{"compound": "monoclinic AlIn2N2", "space_group": "P2_1/c", "method": "r2SCAN", "net magnetic moment μ [μ_B/atom]": 0.00}
{"compound": "cubic GaVTi2", "space_group": "F-43m", "method": "r2SCAN", "net magnetic moment μ [μ_B/atom]": 0.47}
{"compound": "tetragonal ScMnN2", "space_group": "I4_1/amd", "method": "HSE06", "net magnetic moment μ [μ_B/atom]": 0.00}
{"compound": "SnWO3", "space_group": "R-3", "method": "r²SCAN+rVV10", "net magnetic moment μ [μ_B/atom]": 0.00}
{"compound": "tetragonal CaRbSb", "space_group": "P4/nmm", "method": "r²SCAN+rVV10", "net magnetic moment μ [μ_B/atom]": 0.00}
{"compound": "Cd2Sc2O5", "space_group": "Amm2", "method": "r2SCAN", "net magnetic moment μ [μ_B/atom]": 0.00}
{"compound": "BeMoN2", "space_group": "R3m", "method": "r2SCAN", "net magnetic moment μ [μ_B/atom]": 0.00}
{"compound": "orthorhombic Zn2Ca3S5", "space_group": "Pnma", "method": "r2SCAN", "net magnetic moment μ [μ_B/atom]": 0.00}
{"compound": "monoclinic IrNi2Fe2", "space_group": "C2", "method": "r2SCAN", "net magnetic moment μ [μ_B/atom]": 1.60}
{"compound": "monoclinic HfFeNiO5", "space_group": "Pc", "method": "r²SCAN+U", "net magnetic moment μ [μ_B/atom]": 0.00}
{"compound": "monoclinic Ir3O5", "space_group": "Pm", "method": "r2SCAN", "remark": "the magnetic order is undecided", "net magnetic moment μ [μ_B/atom]": 0.01}
{"compound": "Ga3CrTe6", "space_group": "P21/m", "method": "HSE06+D3", "net magnetic moment μ [μ_B/atom]": 0.30}
{"compound": "rhombohedral CoFeGe2", "space_group": "R3m", "method": "r2SCAN", "remark": "the magnetic order is undecided", "net magnetic moment μ [μ_B/atom]": 1.03}
{"compound": "GdIn2O4", "space_group": "P-3m1", "method": "r2SCAN", "remark": "the magnetic order is undecided", "net magnetic moment μ [μ_B/atom]": 0.00}
{"compound": "Mn2Hf3MoN3", "space_group": "P4/mmm", "method": "r2SCAN", "net magnetic moment μ [μ_B/atom]": 0.00}
{"compound": "hexagonal MnHfCa2C2N2", "space_group": "P6_3/mmc", "method": "r2SCAN", "net magnetic moment μ [μ_B/atom]": 0.00}
{"compound": "orthorhombic Sn2ZnV2", "space_group": "Pcc2", "method": "r2SCAN", "net magnetic moment μ [μ_B/atom]": 0.00}
{"compound": "hexagonal Ga3YN4", "space_group": "P6_3/mmc", "method": "r2SCAN", "net magnetic moment μ [μ_B/atom]": 0.00}
{"compound": "Pt3P4", "space_group": "R-3m", "method": "r²SCAN+rVV10", "net magnetic moment μ [μ_B/atom]": 0.00}
{"compound": "tetragonal Fe3MnCs4O8", "space_group": "P4_2/m", "method": "HSE06", "net magnetic moment μ [μ_B/atom]": 0.06}
{"compound": "monoclinic AlCaC2", "space_group": "C2/m", "method": "r²SCAN+rVV10", "net magnetic moment μ [μ_B/atom]": 0.00}
{"compound": "tetragonal Pd3Ni2", "space_group": "P4/nmm", "method": "PBEsol", "net magnetic moment μ [μ_B/atom]": 0.49}
{"compound": "FeGa2Sn", "space_group": "I-4", "method": "r2SCAN", "remark": "the magnetic order is undecided", "net magnetic moment μ [μ_B/atom]": 0.61}
{"compound": "Cr(NH3)4ICl2", "space_group": "C2/m", "method": "r²SCAN+rVV10", "net magnetic moment μ [μ_B/atom]": 0.00}
{"compound": "orthorhombic Ta4Hf2CaSrO12", "space_group": "Pmm2", "method": "r²SCANh", "net magnetic moment μ [μ_B/atom]": 0.00}
{"compound": "cubic Ni3Co5", "space_group": "Pn-3m", "method": "r2SCAN", "net magnetic moment μ [μ_B/atom]": 1.46}
{"compound": "cubic NiVB", "space_group": "F-43m", "method": "r2SCAN", "remark": "the magnetic order is undecided", "net magnetic moment μ [μ_B/atom]": 0.07}
{"compound": "rhombohedral Be6Mo2C5", "space_group": "R-3m", "method": "r2SCAN", "net magnetic moment μ [μ_B/atom]": 0.00}
{"compound": "tetragonal LiSi2B", "space_group": "P4_2/nmc", "method": "r2SCAN", "net magnetic moment μ [μ_B/atom]": 0.00}
{"compound": "monoclinic ScAg3GeO5", "space_group": "Cc", "method": "r2SCAN", "net magnetic moment μ [μ_B/atom]": 0.00}
{"compound": "schafarzikite (FeSb2O4)", "method": "r²SCAN+U+rVV10", "net magnetic moment μ [μ_B/atom]": 0.00}
{"compound": "antiperovskite GaMn3C", "experiment": "saturation moment per atom 0.6622 μB (powder, in a saturating field, 4.2 K, high-field magnetisation)", "method": "PBEsol", "net magnetic moment μ [μ_B/atom]": 0.77}